DFT results

Q: What does evGW0 give for SrZrO3 in Pnma (on the r2SCAN structure)?
A: The calculated least direct gap is 6.21 eV.

Task: estimate the PBE0 result for LuPrSe$_{3}$ in Cmcm (on the r2SCAN+rVV10 structure) (remark: 4f levels left out).
Answer: calculated least direct gap 2.23 eV

Q: What does r²SCANh give for TiOCl in Pmmn?
A: The calculated least direct gap is 1.67 eV.
When TiOCl (Pmmn) is measured, the band gap is 2.0 eV (orthorhombic FeOCl type, optical spectroscopy).

Task: estimate the B3LYP result for B$_{4}$K$_{2}$O$_{7}$ in P$\bar{1}$.
Answer: calculated least direct gap 6.74 eV

Q: What does G₀W₀@r²SCAN give for defect chalcopyrite Ga$_{2}$S$_{4}$Zn in I$\bar{4}$ (on the r2SCAN structure)?
A: The calculated least direct gap is 3.99 eV.

Q: What does evGW0 give for CaZn2P2 in P-3m1 (on the r2SCAN structure)?
A: The calculated least direct gap is 2.15 eV.

Task: estimate the TASK result for TlAsSe2 in P21/c (on the r2SCAN+rVV10 structure).
Answer: calculated least direct gap 1.66 eV

Q: What does HSE06+D3 give for S$_{3}$Tm$_{2}$ in Ia$\bar{3}$ (remark: 4f levels left out)?
A: The calculated least direct gap is 3.08 eV.

Q: What does CAM-B3LYP give for spinel Fe$_{2}$MnO$_{4}$ in Fd$\bar{3}$m (on the r2SCAN+U structure)?
A: The calculated least direct gap is 4.43 eV.

Q: What does r²SCANh give for Al$_{4}$B$_{14}$Ba$_{6}$O$_{33}$ in P$\bar{1}$?
A: The calculated least direct gap is 6.02 eV.

Q: What does HSE give for B$_{6}$ClK$_{3}$O$_{10}$ in R3m (on the r2SCAN structure)?
A: The calculated least direct gap is 6.93 eV.

Task: estimate the r²SCAN0 result for Cs2ZnSn3Se8 in P212121.
Answer: calculated least direct gap 3.18 eV
In experiments on it, the band gap is 2.12 eV (orthorhombic).

Task: estimate the r²SCAN+D3 result for marcasite FeTe$_{2}$ in Pnnm.
Answer: calculated least direct gap 0.90 eV

Task: estimate the B3LYP result for CoO$_{6}$Sb$_{2}$ in P4$_{2}$/mnm.
Answer: calculated least direct gap 1.95 eV
Measurements on CoO6Sb2 (P42/mnm) find an optical gap of 1.82 eV (powder, UV-visible spectroscopy).

Q: What does LAK give for scacchite (MnCl2) in R-3m?
A: The calculated least direct gap is 4.46 eV.

Q: What does r²SCAN0 give for olivine LiMgO$_{4}$P?
A: The calculated least direct gap is 8.98 eV.